When the (311) face of PbW2O6 (Fm-3m, no. 225) (alternative slab cut) is calculated with r2SCAN, the surface energy γ is 1.22 J/m².
We ran r2SCAN on InGaO2 (I4/mcm, no. 140) and found that its calculated Kane energy parameter of the lowest vertical band-to-band transition is 0.00 eV.
We ran r2SCAN on the (101) surface of BiSn4PTe4 (Cm) and found that its surface energy γ is 0.21 J/m².
When winstanleyite (titanium tellurite) is calculated with HSE06+D3, the V/N is 13.3 A^3/atom. In experiments on TiTe3O8 (Ia-3), the volume is 13.71 Å³/atom (296 K, diffraction).